How well do first-principles methods describe Ti3Hg (Pm-3m)?

Volume
- calculated, DFT (LDA): 16.45 Å³/atom
- calculated, revPBE: 18.07 Å³/atom
- calculated, SCAN: 17.14 Å³/atom
- calculated, DFT-r2SCAN: 17.44 Å³/atom
- calculated, DFT-PBE: 17.71 Å³/atom
- calculated, RPBE: 18.21 Å³/atom
- calculated, DFT-PBEsol: 16.95 Å³/atom
- calculated, PET-OMat-S (machine-learned potential): 17.74 Å³/atom
- calculated, MACE-MPA-0 (machine-learned potential): 17.45 Å³/atom
- calculated, PET-OMAD-S (machine-learned potential): 16.92 Å³/atom
- measured: 18.07 Å³/atom (diffraction)

Lattice constant a
- calculated, DFT-PBEsol: 4.077 Å
- calculated, DFT (LDA): 4.037 Å
- measured: 4.165 Å (Cu3Au type, high-temperature form)
- measured: 4.165 Å (δ, AuCu3 (L1_2) type)